Formula & Space group & System & Theory & Remark & Result & experiment \\
\hline
InS & R-3m & - & HSE06 hybrid DFT & - & calculated bandgap 0.70 eV & InS (orthorhombic, Pnnm): band gap = 1.9 eV \\
Bi2OS2 & P4/nmm & - & HSE06 hybrid DFT & - & calculated smallest direct gap 1.31 eV & optical gap = 0.99 eV (from a Tauc plot that assumes a direct transition, at an unstated temperature, by diffuse reflectance, on a powder) \\
LaIr4Ge3P9 & R3 & temperature: 300, mass of: La, mass: 300.0 & Boltzmann equation in r2SCAN, with La's mass set to 300 & - & r2SCAN Boltzmann-transport lattice thermal conductivity κ_lat at 300 K, averaged over x, y and z, with the mass of one element artificially changed 12.26 W/(m K); maximum directional κ_L at 300 K from the r2SCAN phonon Boltzmann transport equation with one element's mass modified 12.76 W/(m K); minimum over directions of the lattice thermal conductivity κ_l at 300 K from r2SCAN Boltzmann transport with mass substitution on one element 12.01 W/(m K); κ_L,max/κ_L,min at 300 K (r²SCAN, BTE, mass of one element modified) 1.06; orientationally averaged lattice thermal conductivity κ_l at 300 K with monoisotopic elements and mass substitution on one species (Peierls–Boltzmann equation, r2SCAN) 12.43 W/(m K); average frequency-normalised phonon broadening at 300 K from Boltzmann transport in r2SCAN with a modified mass for one element 0.40 % & - \\
CaBi2O4 & C2/m & - & DD-r2SCANH with spin-orbit coupling & - & minimum direct energy gap less the fundamental gap with the dielectric-dependent hybrid DD-r²SCANH 0.32 eV & - \\
Li2VHO2 & P-3m1 & - & r2SCAN meta-GGA & - & compression modulus 89 GPa & - \\
(01-18)-oriented Ti2Be2C3 surface & R-3m & - & r2SCAN meta-GGA & - & work function 4.45 eV & - \\
TlRh5S8 & C2/m & - & r2SCAN meta-GGA & - & net magnetic moment μ 0.00 μB per atom & - \\
(110)-oriented CdGa6As4Se4 surface & F-43m & - & r2SCAN+rVV10 & may be polar & surface formation energy 0.65 J/m² & - \\
RuBeSi & Fdd2 & - & r2SCAN meta-GGA & - & heat of formation -0.64 eV atom⁻¹ & - \\
Ge3Te2Cl6 & P-3 & - & r2SCAN+rVV10 & - & modulus of elasticity in shear 4 GPa; elastic modulus (E) 10 GPa & - \\
SrSmNiO4 & I4mm & - & r2SCAN meta-GGA & - & volume per atom 12.3 Å³ per atom & - \\
Pd4O2BrCl3 & Imm2 & - & r2SCAN meta-GGA & - & modulus of elasticity in shear 13 GPa; elastic modulus (E) 36 GPa & - \\
Ge3Sb4Te3 & R3m & - & r2SCAN+rVV10 & - & modulus of elasticity in shear 24 GPa; elastic modulus (E) 57 GPa & - \\
Zn2PdV2O8 & P-1 & temperature: 300 & Boltzmann equation in PET-MAD, on a structure that the potential relaxed and DFT didn't & - & direction-averaged lattice thermal conductivity at 300 K from the phonon BTE with a machine-learning interatomic potential 5.64 W/(m K); phonon thermal conductivity in the direction of highest conductivity at 300 K from Boltzmann transport calculations with an ML potential 7.53 W/(m K); lattice contribution to the thermal conductivity at 300 K, minimized over direction (Boltzmann equation, ML interatomic potential) 3.65 W/(m K); MLIP-based Boltzmann-transport lattice thermal conductivity anisotropy (highest/lowest direction) at 300 K 2.06; MLIP-BTE average κ_lat at 300 K with no isotope scattering 5.69 W/(m K); mean relative phonon linewidth at 300 K (BTE, machine-learning potential) 2.27 % & - \\
CsMn3AuTe4 & Ima2 & temperature: 300 & Boltzmann equation in r2SCAN+rVV10 & - & average phonon linewidth-to-frequency ratio at 300 K from the Boltzmann transport equation with r2SCAN 14.84 % & - \\
CaMnO3 & Cmcm & - & r2SCAN+U & - & calculated Kane energy at the minimum direct band gap 0.00 eV; calculated offset of the absorption edge above E_g 0.45 eV; Δn at 589 nm 0.421; real refractive index (589 nm) 2.97 & - \\
Li3Ba2NbN4 & Cc & - & HSE06 hybrid DFT & - & heat of formation -0.86 eV atom⁻¹ & - \\
(310)-oriented SbBr4 surface & P-43m & - & r2SCAN+rVV10 & perhaps lowered by a distortion & surface formation energy 0.04 J/m² & - \\
PbLa3TbSi3O13 & P63 & - & HSE06 hybrid DFT & 4f levels left out & calculated smallest direct gap 6.07 eV & - \\
(0001)-oriented SbAsTe2S surface & P3m1 & - & r2SCAN+rVV10 & - & surface formation energy 0.16 J/m² & - \\
Ca2AgBiTe4 & Cmmm & pair: Ag Ca & a learned potential & - & lowest energy to swap two atoms with a machine-learned force field (MLFF-optimized cells, not reoptimized by DFT) 0.53 eV; machine-learned potential energy difference, lowest competing ordering minus the given structure, in cells relaxed by that potential and not by DFT (smallest cells, or any size if clearly below that structure) 81 meV/atom & - \\
MoB2Te4 & P-6m2 & - & r2SCAN+rVV10 & - & net magnetic moment μ 0.00 μB per atom & - \\
BaIr2P2 & I4/mmm & - & Meep, on r2SCAN & - & image contrast of the mask's dense lines 97.3 %; reticle-induced offset in best focus between two pitches 5.6 nm & - \\
Y2Ti2O5S2 & I4/mmm & - & r2SCAN+rVV10 & - & net magnetic moment μ 0.00 μB per atom & - \\